rhombohedral ordered Sn<sub>0.5</sub>Ge<sub>0.5</sub>Se<sub>0.5</sub>Te<sub>0.5</sub>(11-20) surface (No. 160), 6.3 Å film by HSE03 => electron affinity χ 4.10 eV
monoclinic AlO<sub>6</sub>Y<sub>3</sub>(010) surface (No. 8), 6.9 Å film by GGA-PBEsol => electron affinity χ 1.77 eV
monoclinic ordered SnGeTe<sub>0.5</sub>S<sub>2.5</sub> (No. 4) by PBE0 (remark: doubtful: it includes the strain energy of another functional's geometry) => excess enthalpy over a mechanical mixture of P21/c SnGeS<sub>3</sub> and P21/c SnGeTe<sub>3</sub> 16.43 meV atom⁻¹
rhombohedral Sb2Te3 (R-3m), neutral Te-on-Sb antisite, 35-atom cell, Sb-rich by PET-OMAD-S+D3(BJ) (machine-learned potential) => defect formation energy 0.72 eV
monoclinic CoF<sub>4</sub>Li (No. 14), neutral V<sub>Li</sub> defect, 36-atom cell by GGA-PBE (remark: not the ground state) => average outward relaxation of the first-neighbor shell around the defect 0.136 angstrom, maximum host-atom displacement 0.211 angstrom
tetragonal Ga<sub>2</sub>Th (No. 141), Ge<sub>Ga</sub> defect, under +1.6% of biaxial strain in the (001) plane, 1 in 20 by r²SCAN (remark: doubtful) => substitutional energy 0.34 eV
rhombohedral O<sub>6</sub>Pb<sub>2</sub>SnTi (No. 160), Bi<sub>Pb</sub> defect (site 2 of 2), 1 in 6 by r²SCAN (remark: doubtful: the moment doesn't fit the electron count, so bands are partly filled on this k-mesh) => net μ<sub>spin</sub> per cell 0.686 Bohr magnetons, maximum atom-resolved spin moment 0.477 Bohr magnetons
tetragonal ordered Sn<sub>0.5</sub>Ge<sub>0.5</sub>O<sub>2</sub>(100) surface (No. 113), 7.0 Å film by GGA-PBE => γ<sub>surf</sub> 0.86 J/m^2
Pb2Si3Ge5 (Imm2) by PET-OMAD-S (machine-learned potential) => θ<sub>D</sub>^el 253.7 K
hexagonal S<sub>2</sub>ScTl (No. 194) by PBE0 => calculated largest energy gap near the Fermi level 2.135 eV, calculated energy gap between occupied and unoccupied states 2.135 eV [experimental value: band gap = 1.51 eV (optical)]
monoclinic ordered GaAs<sub>0.8</sub>Sb<sub>0.2</sub>(010) surface (No. 8), 6.1 Å film by GGA-PBEsol (remark: doubtful: the gap is so narrow that the bands may be crossed or inverted) => calculated minimum direct band gap 0.455 eV
rhombohedral CK<sub>4</sub>SeZn (No. 160) by MACE-MPA-0 (machine-learned potential) => E<sub>form</sub> 0.02 eV/atom
trigonal C<sub>4</sub>MoSi<sub>3</sub> (No. 156) by PET-MAD-S 1.6 (machine-learned potential) (remark: without LO-TO splitting) => maximum zone-center phonon frequency (no LO-TO splitting) 838 cm-1
trigonal CuS<sub>4</sub>Ta<sub>2</sub> (No. 156), Br<sub>S</sub> defect (site 3 of 4), 1 in 16 by PBE+D3(BJ) (remark: doubtful) => density of states N(E) averaged over approximately E<sub>F</sub> ± 0.4 eV 0.273 states/eV per atom
orthorhombic ordered RuBr<sub>1.5</sub>I<sub>1.5</sub> (No. 38), Se<sub>I</sub> defect (site 2 of 2), 1 in 12 by PBE+D3(BJ) => substitutional energy 0.51 eV
orthorhombic CHf<sub>4</sub>N(100) surface (No. 65), 15.2 Å film by GGA-PBE => nearest-neighbor distance averaged over all atoms 2.239 angstrom, geometric slab thickness excluding atomic radii 14.14 angstrom, shortest interatomic contact 2.182 angstrom